Simulation summary

1. USiS (P4/nmm): PBEsol volume 18.0 Å³ per atom; vs experiment: volume = 19.59 Å³/atom (diffraction)